Simulation summary

SevenNet-0 (machine-learned potential) predicts that GaAu (#62) (remark: doubtful: it relaxed to a cell whose proportions differ from the given one's by over 8%; without LO-TO splitting) has a highest-frequency Γ mode without LO–TO splitting of 146 cm⁻¹. GGA-PBEsol predicts that Ni₂ZrP₂ (#139) (remark: without LO-TO splitting) has a highest-frequency Γ mode without LO–TO splitting of 447 cm⁻¹. r²SCAN+D3(BJ) predicts that Cu₂MgS₂Se (#119) (remark: doubtful: it includes the strain energy of another functional's geometry) has an E_form of -0.66 eV per atom. PET-MAD-S 1.6 (machine-learned potential) predicts that ScRu2GeP (I4mm) has a lowest Γ-point phonon frequency excluding acoustic modes (imaginary reported as negative) of 117.8 cm⁻¹. LDA gives Cu₄PtRuMg₂ (#139) a calculated band-gap energy of 0.00 eV. LDA gives Cd₂SeTe (#166) a volume per atom of 23.6 Å^3/atom. r²SCAN predicts that Ir₂YCa (#123) has an E_form of -0.52 eV per atom. r²SCAN+rVV10 gives 2H-molybdenum ditelluride (#194) (remark: doubtful) a c-axis lattice thermal conductivity at room temperature of 2.498 W/m·K. Experiment gives it a thermal conductivity of 2.5 W/(m K) (single crystal, along c, 300 K, TDTR). GGA-PBEsol gives Ti2Ga3N5 (Imm2) a volume per atom of 11.6 Å^3/atom. MS1 predicts that FrScTe2 (P63/mmc) (remark: doubtful: it includes the strain energy of another functional's geometry) has an E_form of -1.30 eV per atom. r²SCAN gives Sc2ZrGa (Pmm2) a density of electronic states g(E) within roughly 0.2 eV on either side of the Fermi level of 0.814 states/eV per atom, an average Fermi velocity of 2.706 10⁵ m/s, an intraband plasma frequency ωp (isotropic average) of 3.161 eV and a bulk resistivity × MFP, directional mean of 17.81 10⁻¹⁶ Ω m². HSE predicts that La₃GeSe₂ (#12) has a calculated band-gap energy of 0.00 eV. GGA-PBEsol gives HfSc₂In (#123) an E_form of -0.26 eV per atom. GGA-PBEsol gives Na2LaBiTe3S (Pm) a polycrystalline shear wave velocity of 1.696 km/s and a Debye temperature from elastic wave velocities of 179.6 K. MACE-MPA-0 (machine-learned potential) gives InVSe2 (P-6m2) (+2.25% shear strain between [0001] and [1-100]) (remark: without LO-TO splitting) a highest-frequency Γ mode without LO–TO splitting of 284 cm⁻¹. PET-MAD-S 1.6 (machine-learned potential) gives Hg₂MgTe₃ (#119) (remark: without LO-TO splitting) a highest-frequency Γ mode without LO–TO splitting of 255 cm⁻¹.